We ran r²SCAN on Y₂CsS₃ (P-3m1, #164) and found that its mean atomic volume is 26.1 Å^3/atom.
When Ge₂SiO₆ (C2, #5) is calculated with r²SCAN, the mean atomic volume is 13.2 Å^3/atom.
We ran r²SCAN on Ti2W5Co (P4/mmm) and found that its mean atomic volume is 15.3 Å^3/atom.
In the lab, K2Si2O5 (Cc) shows a volume of 15.15 Å³/atom (150 K, diffraction). When K2Si2O5 (C2/c) (no spin) is calculated with r²SCAN, the mean atomic volume is 14.7 Å^3/atom.
We ran r²SCAN+rVV10 on In₃TlI₂Br₂ (P2₁/m, #11) and found that its mean atomic volume is 34.1 Å^3/atom.
We ran optB86b-vdW on Bi₂TeI (R-3m, #166) and found that its mean atomic volume is 37.4 Å^3/atom.
We ran r²SCAN+D4 on Ge₅Te₂ (P-4m2, #115) and found that its mean atomic volume is 27.4 Å^3/atom.
In experiments on CaWO4 (I41/a), the volume is 13.02 Å³/atom (298 K, diffraction). When calcium tungsten oxide (I4₁/a, #88) is calculated with GGA-PBEsol, the mean atomic volume is 12.8 Å^3/atom.
We ran r²SCAN+rVV10 on InHg₂Se₃I (P1, #1) and found that its mean atomic volume is 30.7 Å^3/atom.
In the lab, WO3 (P21/c) shows a volume of 13.24 Å³/atom (diffraction). When tungstic oxide (P6₃, #173) is calculated with LDA, the mean atomic volume is 11.7 Å^3/atom.
When In₄TiLi (Pmmm, #47) is calculated with r²SCAN, the mean atomic volume is 21.7 Å^3/atom.
We ran r²SCAN on YCsO₂ (I-42d, #122) and found that its mean atomic volume is 23.7 Å^3/atom.
As measured, LiYF4 (I41/a) has a volume of 11.93 Å³/atom (diffraction). When tetragonal lithium yttrium fluoride is calculated with r²SCAN+rVV10, the mean atomic volume is 11.8 Å^3/atom.
We ran r²SCAN on Li4ZnAl (P3m1) and found that its mean atomic volume is 15.9 Å^3/atom.
Measurements on AuYb (Pm-3m) find a volume of 22.62 Å³/atom (diffraction). We ran r²SCAN+rVV10 on AuYb (Pm-3m, #221) and found that its mean atomic volume is 22.1 Å^3/atom.
Measurements on Li2AuSb (F-43m) find a volume of 16.71 Å³/atom (diffraction). When Li2AuSb (F-43m) is calculated with r²SCAN+rVV10, the mean atomic volume is 17.4 Å^3/atom.
When SrNaP (P-62m, #189) is calculated with HSE, the mean atomic volume is 25.3 Å^3/atom.
When Mg2RuH6 (Fm-3m) is calculated with r²SCAN+rVV10, the mean atomic volume is 7.9 Å^3/atom.
We ran HSE on tetragonal double perovskite WCdSr₂O₆ and found that its mean atomic volume is 13.6 Å^3/atom.
When BiSrRbO₃ (P6₃, #173) is calculated with r²SCAN, the mean atomic volume is 20.3 Å^3/atom.
When yttrium hexaboride (P4/mmm, #123) is calculated with r²SCAN, the mean atomic volume is 9.8 Å^3/atom.
Experiment gives CuS (P63/mmc) a volume of 17.01 Å³/atom (diffraction). When cupric sulfide (R-3m, #166) is calculated with r²SCAN+rVV10, the mean atomic volume is 17.1 Å^3/atom.
In experiments on HoNa3Cl6 (P21/c), the volume is 25.39 Å³/atom (293 K, diffraction). We ran r²SCAN on HoNa₃Cl₆ (R-3, #148) (spin-restricted) and found that its mean atomic volume is 26.6 Å^3/atom.
When MgCs₂GeCl₆ (Fm-3m, #225) is calculated with r²SCAN+rVV10, the mean atomic volume is 27.3 Å^3/atom.